When Sb2(PO4)3 in R-3, #148 is calculated with DFT (r2SCAN) (remark: without LO-TO splitting), the highest Γ-point phonon frequency is 1187 cm^-1.
We ran DFT (r2SCAN) on Sr4RhTi3O12 in C2/m, #12 (remark: has imaginary modes; without LO-TO splitting) and found that its highest Γ-point phonon frequency is 823 cm^-1.
When Na2W4O13 in C2/m is calculated with DFT (r2SCAN) (remark: has imaginary modes; without LO-TO splitting), the highest Γ-point phonon frequency is 973 cm^-1.
We ran DFT (r2SCAN) on FeSi-type PdGa (remark: without LO-TO splitting) and found that its highest Γ-point phonon frequency is 231 cm^-1.
When TaAsO4 in C2/m, #12 is calculated with r²SCAN+rVV10 (remark: has imaginary modes; without LO-TO splitting), the highest Γ-point phonon frequency is 891 cm^-1.
We ran DFT (r2SCAN) on Ni3FeSe4 in P-43m, #215 (remark: has imaginary modes; without LO-TO splitting) and found that its highest Γ-point phonon frequency is 292 cm^-1.
When Ni7Zn6Ge2 in Fd-3m, #227 is calculated with DFT (r2SCAN) (remark: without LO-TO splitting), the highest Γ-point phonon frequency is 276 cm^-1.
We ran r²SCAN+U on CaMn3(CO3)4 in R32, #155 (remark: has imaginary modes; without LO-TO splitting) and found that its highest Γ-point phonon frequency is 1473 cm^-1.
When moskvinite KNa2YSi6O15 is calculated with DFT (r2SCAN) (remark: without LO-TO splitting), the highest Γ-point phonon frequency is 1142 cm^-1.
When CsNaTe in P4/nmm, #129 is calculated with r²SCAN+rVV10 (remark: without LO-TO splitting), the highest Γ-point phonon frequency is 175 cm^-1.
When CaAl2Si2O8 in P-3c1 is calculated with DFT (r2SCAN) (remark: without LO-TO splitting), the highest Γ-point phonon frequency is 1275 cm^-1.
We ran DFT (r2SCAN) on scheelite-type scandium vanadate in I4_1/a, #88 (remark: without LO-TO splitting) and found that its highest Γ-point phonon frequency is 839 cm^-1. Experiment gives ScVO4 (I41/a) a highest zone-centre phonon of 826.1 cm⁻¹ (powder, Raman).
When MnVF4 in P21/c is calculated with r²SCAN+U (remark: without LO-TO splitting), the highest Γ-point phonon frequency is 486 cm^-1.
When BiMnO(PO4) in P-1, #2 is calculated with r²SCAN+U (remark: without LO-TO splitting), the highest Γ-point phonon frequency is 1049 cm^-1.
We ran DFT (r2SCAN) on 2H-copper gallium oxide in P6_3/mmc, #194 (remark: without LO-TO splitting) and found that its highest Γ-point phonon frequency is 767 cm^-1. When CuGaO2 (rhombohedral delafossite, R-3m) is measured, the highest zone-centre phonon is 729 cm⁻¹ (Raman spectroscopy).
We ran r²SCAN+U on ZnNiAlO4 in C2/c, #15 (remark: without LO-TO splitting) and found that its highest Γ-point phonon frequency is 726 cm^-1.